In3Au4Sb (Pmmm, orthorhombic); r²SCAN; average DOS within approximately ±0.4 eV of the Fermi level: 0.400 states/eV per atom
Y3Cd2Al7 (R-3m); r²SCAN; average DOS within approximately ±0.4 eV of the Fermi level: 0.334 states/eV per atom
pyrite-type PtBi2 (Pa-3); rev-vdW-DF2; average DOS within approximately ±0.4 eV of the Fermi level: 0.426 states/eV per atom
CoCaSr2S6 (P21/c, monoclinic), constrained to the Sr2CaIrS6 lattice; PBEsol; average DOS within approximately ±0.4 eV of the Fermi level: 0.738 states/eV per atom; spin polarization near the Fermi level: -28.57 %; isotropic shear modulus μ (Hill approximation): 19.21 GPa; VRH-averaged elastic modulus E: 50.66 GPa; maximum local spin moment: 0.510 Bohr magnetons; ν_VRH: 0.319
Au6InSn (Pmmm); PBEsol; average DOS within approximately ±0.4 eV of the Fermi level: 0.336 states/eV per atom; ΔE vs. I4/mmm order: 2.215 meV per atom
PdMoWV (P4mm, tetragonal), P4mm ordering, 43% unlike pairs; r2SCAN+SOC; average DOS within approximately ±0.4 eV of the Fermi level: 0.649 states/eV per atom
LaMnIrP2 (F222); HSE06; average DOS within approximately ±0.4 eV of the Fermi level: 0.394 states/eV per atom
C8H7Cl4N2O2 (P21/m, monoclinic), external pressure of 4.5 GPa; LDA; average DOS within approximately ±0.4 eV of the Fermi level: 0.031 states/eV per atom
Sn3Zn6In2Sr4Ge5 (Fmm2, orthorhombic), constrained to the Sr4In2Au6Sn3Ge5 lattice; PBEsol (remark: doubtful); average DOS within approximately ±0.4 eV of the Fermi level: 0.354 states/eV per atom
FeBiO4 (I41md); TPSS; average DOS within approximately ±0.4 eV of the Fermi level: 0.157 states/eV per atom; spin polarization near the Fermi level: -34.12 %; maximum local spin moment: 2.718 Bohr magnetons
Bi2CoBa (Cmcm, orthorhombic), ferromagnetic; N12; average DOS within approximately ±0.4 eV of the Fermi level: 0.833 states/eV per atom; spin polarization near the Fermi level: -22.19 %; maximum local spin moment: 0.540 Bohr magnetons
TaNb2Ni2Al7 (Cm), -1% biaxial strain in the (100) plane; r²SCAN; average DOS within approximately ±0.4 eV of the Fermi level: 0.558 states/eV per atom; total energy per atom referenced to zero strain: 3.160 meV per atom; mean in-plane stress (negative in compression): -3.347 GPa
Sn3CGe2 (P-4m2, tetragonal), +1.5% [001] uniaxial strain, lateral dimensions fixed; TASK; average DOS within approximately ±0.4 eV of the Fermi level: 0.094 states/eV per atom
Cu2Ta (Fmmm, orthorhombic); r²SCAN; average DOS within approximately ±0.4 eV of the Fermi level: 0.716 states/eV per atom
Sn2VTiS8 (P2/m, monoclinic), biaxially strained by +2% in the (001) plane; rev-vdW-DF2; average DOS within approximately ±0.4 eV of the Fermi level: 0.399 states/eV per atom; spin polarization near the Fermi level: 33.32 %; maximum local spin moment: 0.675 Bohr magnetons; total energy per atom referenced to zero strain: 3.825 meV per atom; mean in-plane stress (negative in compression): 1.550 GPa
β-Co, moments at tetrahedral angles; LDA; average DOS within approximately ±0.4 eV of the Fermi level: 2.323 states/eV per atom; maximum local spin moment: 0.003 Bohr magnetons; E − E(parallel-spin start): 153.1 meV per Co atom; vs experimental value: Co (cubic close-packed (fcc), nanocrystalline, Fm-3m): ordered moment = 1.8 μB (film, 21.6 nm, for Co, 300 K, SQUID magnetometry)